molybdenum nitride MoN (space group P6_3/mmc, No. 194), (10-10) face, 4.9 Å slab / r²SCAN / vacuum work function 4.48 eV [observed: MoN (phase not stated): work function = 5.33 eV (capacitor top electrode material)]
Si-II (001), 4.6 Å slab / SCC-DFTB (tight binding) (remark: doubtful) / near-Fermi-level density of states (DOS, window half-width ≈ 0.2 eV) 0.353 states/eV per atom
GaLi2PTe (110) (space group P4/mmm, No. 123), 10.1 Å slab / GGA-PBE (remark: doubtful) / near-Fermi-level density of states (DOS, window half-width ≈ 0.2 eV) 0.266 states/eV per atom
magnesium cadmium zinc oxide MgCdZnO3 (space group Cm, No. 8), iron-on-zinc substitution, 1/6 substitution / GGA-PBEsol / cell parameter a 11.12 angstrom / lattice parameter b 3.325 angstrom / lattice parameter c 4.724 angstrom / doped-site bond distance d_avg, averaged over the 4 nearest neighbours 1.917 angstrom / volume change per atom 0.323 %
2H-CdI2 (space group P-3m1, No. 164), nanosheet, 2 ML / DFT-LDA / effective mass of electrons 0.45 mₑ
MgSeO4 (space group Cmcm, No. 63) / PBE+D3 (remark: doubtful: it includes the strain energy of another functional's geometry) / formation energy from the elements -1.48 eV/atom [observed: MgSeO4 (phase not stated): formation enthalpy = -968.51 kJ/mol (298 K)]
rubidium vanadium chloride RbVCl3 (space group P6_3/mmc, No. 194), sulfur-on-chlorine substitution, 16.7% S substitution / r²SCAN / net spin magnetic moment per cell 5 μB / largest on-site spin moment 2.277 μB
barium silver sulfide BaAg2S2 (space group P-3m1, No. 164), (11-20) face, 4.3 Å slab / PBE0@PBE / ionization potential 5.00 eV
Ba2Sn2Hf3ZrO12 (space group Cm) / GGA-PBE / formation energy from the elements -3.06 eV/atom
lanthanum bismuth aluminum oxide LaBiAl2O6 (space group I-42m, No. 121) / GGA-PBE (remark: doubtful) / hole effective mass (harmonic mean over directions) 1.380 mₑ
Mg2CuAg3 (space group R-3m) / PET-OMat-S (machine-learned potential) (remark: doubtful: the cell and its end members may not have kept one structure) / ΔE_mix vs. Fd-3m MgCu2 and Fd-3m MgAg2 15.95 meV/atom
gallium aluminum antimonide Ga2AlSb3 (space group C222_1, No. 20), (110) face, 5.8 Å slab / r²SCAN+D3(BJ)-ATM (remark: doubtful: it includes the strain energy of another functional's geometry) / surface energy γ 0.90 J m⁻²
indium gallium sulfide InGaS2 (space group R3m, No. 160), nanosheet, 4 ML / r²SCAN+D4 (remark: doubtful) / electron affinity 5.30 eV
copper zinc oxide CuZnO2 (space group P3m1, No. 156) / MACE-MPA-0 (machine-learned potential) / bulk modulus 126 GPa
NbBaSbO6 (space group P312, No. 149) / revPBE / hole effective mass (harmonic mean over directions) 2.130 mₑ / highest Γ-point phonon frequency of the simulation cell 672.6 cm^-1
CaMgSi (space group P-6m2) / GGA-PBEsol / mean atomic volume 22.8 Å³/atom [observed: CaMgSi (Pnma): volume = 22.93 Å³/atom (296 K, diffraction)]
Mg-Sc compound Mg2Sc (space group P6_3/mmc, No. 194) / GGA-PBEsol / mean atomic volume 23.1 Å³/atom
ferroelectric LiNbO3 (space group R3c) / GGA-PBE (remark: doubtful: it includes the strain energy of another functional's geometry) / formation energy from the elements -2.54 eV/atom [observed: formation enthalpy = -2.774 eV/atom]
aluminum niobium oxide AlNbO4 (space group Pnc2, No. 30) / HSEsol / computed energy gap 4.63 eV
AuAg2Ca3PSb2 (space group Pm, No. 6) / AM05 (remark: doubtful: it includes the strain energy of another functional's geometry) / formation energy from the elements -0.74 eV/atom
hafnium zirconium nitride HfZr4N5 (space group R-3m, No. 166), neutral zirconium vacancy (site 1 of 2), 30 atoms/cell / rev-vdW-DF2 / near-Fermi-level density of states (DOS, window half-width ≈ 0.4 eV) 0.272 states/eV per atom
Al3Ga2As2Sb2P (space group Cm, No. 8) / DFT-LDA / hole effective mass (harmonic mean over directions) 0.290 mₑ / ΔE_mix vs. Cm Ga2Al3As2Sb3 and Cm Ga2Al3As2P3 21.41 meV/atom
scandium tantalum boride ScTaB4 (space group Pmmm, No. 47), neutral scandium-on-tantalum antisite defect, -1.5% biaxial epitaxial strain on (001), i.e. {10-10} of the hexagonal parent, 24-atom simulation cell / GGA-PBEsol / near-Fermi-level density of states (DOS, window half-width ≈ 0.4 eV) 0.148 states/eV per atom
W2TaGe2Si4 (space group Cm, No. 8) / MACE-MPA-0 (machine-learned potential) / formation energy from the elements -0.25 eV/atom